Calculated properties

Task: estimate the RPBE result for CsCl-type CsAu in Pm-3m (compare: structure).
Answer: volume in RPBE 49.19 Å³ per atom and formation energy in RPBE -0.406 eV per atom
Experimentally, CsAu (Pm-3m) has a volume of 38.60 Å³/atom (293 K, diffraction).

Task: estimate the RPBE result for BaBi₂ in P2₁/m (compare: mixture).
Answer: volume in RPBE 40.40 Å³ per atom and formation energy in RPBE -0.640 eV per atom

Q: What does RPBE give for TbPdAs in Pnma (compare: elements) (remark: 4f levels left out)?
A: The volume in RPBE is 20.12 Å³ per atom and the formation energy in RPBE is -1.137 eV per atom.

Q: What does RPBE give for TmPtGe₂ in Immm (compare: mixture) (remark: 4f levels left out)?
A: The volume in RPBE is 19.79 Å³ per atom and the formation energy in RPBE is -0.788 eV per atom.

Task: estimate the RPBE result for ZnAlPS in R3m (compare: mixture).
Answer: volume in RPBE 21.09 Å³ per atom and formation energy in RPBE -0.714 eV per atom

Task: estimate the RPBE result for Sc4PtAl in F-43m (compare: mixture).
Answer: volume in RPBE 22.03 Å³ per atom, formation energy in RPBE -0.645 eV per atom and largest moment on an atom in RPBE 0.00 μB

Task: estimate the RPBE result for rocksalt titanium nitride (compare: elements).
Answer: volume in RPBE 9.76 Å³ per atom and formation energy in RPBE -1.522 eV per atom
Experiment gives it a volume of 9.51 Å³/atom (diffraction) and a formation enthalpy of -338 kJ/mol (cubic, 298 K).

Q: What does RPBE give for MnFeCo₂ in P4/mmm (compare: elements)?
A: The volume in RPBE is 11.99 Å³ per atom, the formation energy in RPBE is -0.089 eV per atom and the largest moment on an atom in RPBE is 2.97 μB.

Task: estimate the RPBE result for Rb2Mn3Te4 in Ibam (compare: mixture).
Answer: volume in RPBE 36.34 Å³ per atom, formation energy in RPBE -0.657 eV per atom and largest moment on an atom in RPBE 4.19 μB

Q: What does RPBE give for Zr₄FeN₂ in Cmcm (compare: mixture)?
A: The volume in RPBE is 15.34 Å³ per atom, the formation energy in RPBE is -0.985 eV per atom and the largest moment on an atom in RPBE is 0.42 μB.